r2SCAN+U predicts that MnVF7 (#12) has a spin polarisation of the current along its most favourable direction of 0.0 %, a maximum altermagnetic spin splitting of 0.00 eV, a mean altermagnetic spin-splitting energy ⟨ΔE⟩ of 0.000 eV and an energy by which the lowest altermagnetic ordering is favored over its best non-AM competitor of -61.7 meV per magnetic atom.
PBEsol+DMFT at 600 K with no U on the anions, paramagnetic predicts that MgMnVTe3 (#188) (double counting: following, kelvin: 600) has an Eg (DMFT, paramagnetic) of 0.4 eV, a maximum persistent local moment μ_loc (one Cartesian component, paramagnetic DMFT) of 4.7 μB and a largest unscreened (instantaneous) local moment along one axis within DMFT of 4.75 μB.
DFT-r2SCAN predicts that Fe2VAl (#123) has a total magnetic moment per atom of 0.00 μ_B/atom.
DFT-r2SCAN gives K8Sb3 (#164) a formation enthalpy of -0.51 eV/atom.
DFT-PBE gives CaYAlO4 (#107) a cell volume per atom of 11.4 Å³/atom.
a learned potential, on a structure that the potential relaxed and DFT didn't gives CoTa2O6 (#14) a V_MLIP (MLIP-relaxed geometry, not DFT-relaxed) of 11.97 Å³/atom, an energy of formation ΔEf from a machine-learned interatomic potential at the geometry optimized with that potential rather than DFT of -2.689 eV/atom and a machine-learned force field energy above the hull of competing phases (MLFF-optimised geometry, not optimised by DFT) of 47 meV/atom. Experiment gives CoTa2O6 (P42/mnm) a volume of 11.43 Å³/atom (diffraction).
DFT-r2SCAN gives GdLu2AlC (#123) a compression modulus of 88 GPa.
a study of an altermagnet's splitting in HSE06 (with r2SCAN+U's k-mesh correction) gives Fe2O(AsO4) (I41md) a HSE06-calculated average altermagnetic (AM) splitting of opposite-spin bands of 0.163 eV.
DFT-r2SCAN predicts that LiBe4AlN4 (#10) has a calculated density of 3.01 g/cm³, a signed distance to the hull of all other phases (positive above) of 28 meV/atom and a cohesive energy per atom of 5.16 eV/atom.
DFT-r2SCAN predicts that CaMnGe (P-62m) has a cell volume per atom of 21.0 Å³/atom. Experiment gives CaMnGe (P4/nmm) a volume of 21.68 Å³/atom (diffraction).
r2SCAN+U predicts that CoPa2O6 (Pbcn) has a compression modulus of 199 GPa.
r2SCANh gives Li3AlGeO5 (#33) a total magnetic moment per atom of 0.00 μ_B/atom.
DFT-PBE predicts that TlAgSe (#62) has a formation enthalpy of -0.24 eV/atom. Experiment gives it a formation enthalpy of -74.3 kJ/mol (298 K, EMF).
DFT-PBE predicts that AlB2-type YB2 has a calculated density of 5.06 g/cm³, a signed distance to the hull of all other phases (positive above) of -4 meV/atom, a cohesive energy per atom of 6.14 eV/atom and a density of states at the Fermi level of 0.32 per eV per atom. As measured, it has a density of 5.05 g/cm³ (AlB2 type, calculated from the unit cell).
DFT-r2SCAN gives RbOH·3H2O (Cm) a total magnetic moment per atom of 0.00 μ_B/atom.
an optimally tuned hybrid with spin-orbit coupling predicts that Ca4SeS3 (Pm-3m) has a theoretical Eg of 4.03 eV.